Compound, Space group, System, Method, Result, measured
orthorhombic La4BiO4I, Cmmm, -, r2SCAN+rVV10, net spin moment 0.0 μ_B/atom, -
tetragonal Na5Ag2Cl7, I4/mmm, -, an optimally tuned hybrid (PBE-based), tuned short-range Fock exchange fraction α 39.3 %; quadratic spread of the Wannier function used to tune the functional 0.75 Å², -
rhombohedral GdAl3(BO3)4, R32, -, PBE, enthalpy of formation -2.8 eV per atom, -
tetragonal Tl3SrBr5, P41, -, r2SCAN+rVV10, enthalpy of formation -1.4 eV per atom, -
rhombohedral Cs2CaScBr6, R3m, -, r2SCAN+rVV10, volume per atom 34 Å³/atom, -
rhombohedral HgZrAs2O6, R-3, -, r2SCAN, volume per atom 22 Å³/atom, -
monoclinic Na5Sm2NbO8, P2/m, -, HSE06, ρ 4.86 g/cc; formation energy with respect to competing phases 36 meV per atom, -
trigonal NaCoS2, P-3m1, -, r2SCAN, net spin moment 0.0 μ_B/atom, -
cubic KTaO3, -, -, r2SCAN, volume per atom 13 Å³/atom, "volume = 12.69 Å³/atom (298 K, diffraction)"
Lu2ZrO4(SeO4), I-42m, -, r2SCAN, net spin moment 0.0 μ_B/atom, -
orthorhombic La3Os, Pnma, -, r2SCAN, theoretical E_gap 0.0 eV, -
PbPtS, P213, -, HSE06+D3, net spin moment 0.0 μ_B/atom, -
Mn4FeCoGe4, Pmm2, -, r2SCAN, ρ 7.23 g/cc; cohesive energy 3.92 eV per atom; density of states at the Fermi level 0.448 per eV per atom, -
SiPN3, P21, -, r2SCAN, bulk modulus 147 GPa, -
monoclinic KAu2I3, C2/m, -, r2SCAN+rVV10, volume per atom 40 Å³/atom, -
triclinic KNa2MnF6, P-1, -, r2SCAN+U, theoretical min. direct gap 1.71 eV, -
rhombohedral PdCrF6, R-3, -, r2SCAN+U, enthalpy of formation -2.2 eV per atom, -
tetragonal Sr3Fe2O5Br2, I4/mmm, "double counting: following, kelvin: 600", "PBEsol+DMFT at 600 K, paramagnetic", DMFT band gap in the paramagnetic phase 2.6 eV; maximum persistent local magnetic moment along one axis in the paramagnetic state (DMFT) 4.6 μ_B; largest instantaneous local magnetic moment along one axis from DMFT 4.67 μ_B, -
EuGd2O4, Cmcm, -, PBE, net spin moment 0.0 μ_B/atom, "EuGd2O4 (Pnma): saturation moment per atom = 3 μB (powder, in a saturating field, DC magnetization down to 2 K)"
scheelite-type RbOsO4, -, -, r2SCAN, net spin moment 0.0 μ_B/atom, -
triclinic (SCl2)(POCl3), P1, -, r2SCAN+D4, volume per atom 26 Å³/atom, -
orthorhombic CsCu2Cl3, Cmcm, -, r2SCAN, enthalpy of formation -1.2 eV per atom, -
rhombohedral Li2Dy3Mg4Ge5, R-3m, -, r2SCAN, volume per atom 22 Å³/atom, -
cubic K2LiCrF6, Fm-3m, -, HSE06, HSE06 band gap reduction on ferromagnetic spin alignment 0.09 eV; HSE06 band gap E_g for ferromagnetic ordering 5.83 eV, -
cubic HeCs2SiF6, Fm-3m, -, r2SCAN, ε_elec from r2SCAN 1.98, -
triclinic BeMnAl2O6, P-1, -, r2SCAN+U, ρ 4.17 g/cc; formation energy with respect to competing phases 39 meV per atom, -
wurtzite MgS, P63mc, -, r2SCAN+rVV10, ρ 2.08 g/cc; formation energy with respect to competing phases 49 meV per atom; cohesive energy 4.10 eV per atom, "MgS (Fm-3m): density = 2.68 g/cm³ (pycnometry), cohesive energy = 185 kcal/mol, or 4.01 eV per atom (six-coordinate structure)"
alpha-BiBr, C2/m, -, HSE06, theoretical E_gap 1.0 eV, "band gap = 0.26 eV (4.2 K, scanning tunnelling spectroscopy away from step edges)"
cubic BaSi2O4S, F-43m, -, HSE06, theoretical E_gap 3.7 eV, -
trigonal LiBe2AlO4, P-3m1, -, r2SCAN, G-modulus 138 GPa; Young's modulus E 330 GPa, -
orthorhombic PdGeS, Pca21, -, r2SCAN+rVV10, G-modulus 65 GPa; Young's modulus E 167 GPa, -
orthorhombic Hg2GeO4, Fddd, -, r2SCAN+rVV10, bulk modulus 80 GPa, -